Simulation summary

formula, space group, system, theory, volume [Å³/atom], lab value
monoclinic CaFeOS, "P21, #4", -, PET-OMat-S+D3(BJ) (machine-learned potential), 18.0, "CaFeOS (P63mc): volume = 17.29 Å³/atom (293 K, diffraction)"
hexagonal SnSTe, "P63mc, #186", -, r2SCAN+D3(BJ), 27.1, -
tetragonal CsRbLi2Te2, "P4mm, #99", -, SevenNet-l3i5 (machine-learned potential), 34.1, -
tetragonal FeNiZn2, "P4/mmm, #123", -, DFT-r2SCAN, 12.1, -
CaCl2-type PtO2, -, [001] axis strained uniaxially by -4.5%, PET-OMAD-S+D3(BJ) (machine-learned potential), 10.3, -
BFCl2, Cmcm, at 6 GPa, r2SCAN+D3(BJ), 16.3, -
trigonal SnSiGe2, "P3m1, #156", at a pressure of 1.5 GPa, PET-OMat-S (machine-learned potential), 25.2, -
tetragonal B2CSe, "I-42d, #122", -, DFT (LDA), 9.5, -
Mo2PtS6, C2/m, -, rVV10, 19.1, -
cubic HfCu2In, "Fm-3m, #225", -, DFT-PBEsol, 15.7, -
YScCS, P63mc, -, DFT (LDA), 16.2, -
rock salt SrO, -, [111] axis strained uniaxially by -1.6%, PET-MAD-S 1.6 (machine-learned potential), 17.1, unstrained SrO (Fm-3m): volume = 17.01 Å³/atom (diffraction)